Simulation summary

ZnInAsSe (space group R3m), (01-18) surface by r2SCAN → surface energy 0.5 J m-2
Mg$_4$MnTe$_4$Se (space group I$\bar{4}$, No. 82) by r²SCAN+rVV10 → site magnetic moment (max.) 4.40 μ_B, J$_s$ 0.00 T, energy of the lowest non-ferromagnetic order relative to the ferromagnetic state -1 meV per magnetic atom
NiAs-type PtBi by r²SCAN+rVV10 → compression modulus 125 GPa
Zn2SiSe4 (space group I-42m), neutral Zn vacancy, Zn-rich by r²SCAN+rVV10 → E$_{form}$ 3.5 eV
ScTaB$_3$ (space group Cmcm, No. 63) by r2SCAN → elongation of the crystal's equilibrium form 1.03, Wulff shape flatness 1.02, surface energy weighted by Wulff facet area fractions 2.949 J m-2, formation energy of a 5 nm nanoparticle -0.638 eV per atom, Wulff shape sphericity Ψ 0.93
CuAlSiTe$_4$ (101) surface (space group I$\bar{4}$, No. 82) by r²SCAN+rVV10 → surface energy 0.6 J m-2
KAu$_3$Tl$_4$ (112) surface (space group P4/mmm, No. 123) by r2SCAN → H adsorption energy (r2SCAN) 0.27 eV, Cl adsorption energy (r2SCAN) -1.13 eV, difference in adsorption energies (H minus Cl) at the r²SCAN level 1.40 eV
1T-SnSe$_2$ (0001) surface by r²SCAN+rVV10 → χ (semilocal DFT) 5.40 eV, semi-local DFT ionization potential (IP) 6.03 eV [expt.: SnSe2 (P-3m1): electron affinity 5.18 eV (n-type)]
Ba2PtGa (space group Amm2), (001) surface by r²SCAN+rVV10 → surface energy 0.4 J m-2
Sc$_8$RuV$_7$O$_{32}$ (010) surface (space group C2, No. 5) by r2SCAN → surface energy 0.5 J m-2
Ti$_3$W(PO$_4$)$_6$ (space group R3, No. 146) by r2SCAN → rigidity modulus 43 GPa, Young's modulus 106 GPa
delta-GaSe (space group P63mc) by HSE06+D3 → calculated smallest direct gap 1.78 eV, calculated band gap with SOC 1.68 eV, theoretical density 5.22 g/cm^3, decomposition energy (negative if stable) -84 meV/atom [expt.: GaSe (P63mc): band gap 2.3 eV (film, 3 layers, 77 K, scanning tunnelling spectroscopy); GaSe (phase not stated): density 5 g/cm³]
Heusler Ni$_2$NbGa (110) surface, no spin by r2SCAN → surface energy 2.0 J m-2
Hf$_3$BN$_2$ (space group Immm, No. 71), dilute limit of Y doping by r2SCAN → solution energy of Y 0.46 eV, Y solution enthalpy at saturation 1.02 eV, change in supercell volume due to one Y atom 5.6 Å³
Na$_3$InS$_3$ (space group C2/c, No. 15) by HSE06 → calculated smallest direct gap 3.36 eV, calculated band gap with SOC 3.35 eV
RbNaTe$_5$ (space group Cm, No. 8) by a learned potential, on slabs that it relaxed and DFT didn't → ⟨γ⟩_Wulff (MLIP-relaxed slabs, not DFT-relaxed) 0.25 J m-2, fractional contribution of the dominant facet family to the Wulff surface area, using MLFF-relaxed rather than DFT-relaxed slabs 51 %, flatness of the equilibrium crystal shape from slabs relaxed with a machine-learning potential rather than DFT 1.05, elongation of the Wulff polyhedron based on surface slabs relaxed by a machine-learned force field instead of DFT 1.3, Wulff shape sphericity (MLIP-relaxed slabs, no DFT relaxation) 0.90
LiSc$_{36}$In$_{18}$N$_{18}$ (space group P$\bar{6}$m2, No. 187), no spin by r2SCAN → enthalpy of formation -1.3 eV per atom
Ce2Zr2O7 (space group Fd-3m) by r2SCAN → V/N 14 Å3/atom
monoclinic CrBr$_3$ by r²SCAN+rVV10 → enthalpy of formation -1.1 eV per atom [expt.: CrBr3 (R-3): formation enthalpy -432.6 kJ/mol, or -1.121 eV/atom (298.15 K)]
Ca$_6$Tl$_5$ (space group Immm, No. 71) by r²SCAN+rVV10 → V/N 30 Å3/atom
InGaO$_2$ (011) surface (space group Pbca, No. 61) by r2SCAN → surface energy 0.3 J m-2
Li4MnW3O12 (space group P1), neutral O vacancy by r²SCAN+U → vacancy-induced Δμ$_{tot}$ 0.00 μ_B
ScPtSi (space group Pnma) by r2SCAN → theoretical density 8.96 g/cm^3, decomposition energy (negative if stable) -56 meV/atom, cohesion energy 6.06 eV per atom, Fermi-level density of states 0.36 per eV per atom
NiAs-type MnSb (space group P63/mmc), (11-23) surface by r2SCAN → work function Φ 4.4 eV
HfAl4C4 (space group P-3m1) by LDA → theoretical density 5.44 g/cm^3, decomposition energy (negative if stable) 19 meV/atom, Fermi-level density of states 0.14 per eV per atom
Ca$_2$ZrTiGe$_2$O$_{10}$ (space group P$\bar{1}$, No. 2) by r²SCAN+rVV10 → compression modulus 123 GPa
Hf$_4$BN$_3$ (space group Cmcm, No. 63) by r2SCAN → V/N 12 Å3/atom
NaRh4As12 (space group Im-3), (301) surface by r²SCAN+rVV10 → surface energy 1.3 J m-2
BaAl$_2$Ge$_2$ (10$\bar{1}$2) surface (space group P$\bar{3}$m1, No. 164) by r2SCAN → surface energy 0.7 J m-2
Tb3NbO7 (space group C2221) by HSE06 (remark: 4f levels left out) → calculated E$_{gap}$ 4.3 eV
In$_2$GeSe (space group I$\bar{4}$2d, No. 122), temperature: 300 by Boltzmann equation in PET-MAD, on a structure that the potential relaxed and DFT didn't → average phonon thermal conductivity at 300 K from Boltzmann transport with an ML potential 4.23 W m⁻¹ K⁻¹, κ$_{ph}$ at 300 K along the most thermally conductive direction, from the BTE using a machine learning potential (MLP) 4.27 W m⁻¹ K⁻¹, lattice contribution to the thermal conductivity at 300 K, minimized over direction (Boltzmann equation, ML interatomic potential) 4.16 W m⁻¹ K⁻¹, highest-to-lowest directional ratio of lattice thermal conductivity κ$_l$ at 300 K obtained by solving the BTE with a machine learning potential (MLP) 1.03, isotropic average of κ$_l$ at 300 K in the absence of isotopic disorder (MLFF-based Boltzmann transport calculation) 4.26 W m⁻¹ K⁻¹, average fractional linewidth Γ/ω at T = 300 K from the phonon BTE with an ML potential 2.10 %
GdScO$_2$ (space group R$\bar{3}$m, No. 166), interstitial fluorine atom ($\mathrm{F_{i}}$) by r2SCAN (remark: with one O atom pushed out of its site) → partial atomic volume of a single added F atom 5.1 Å³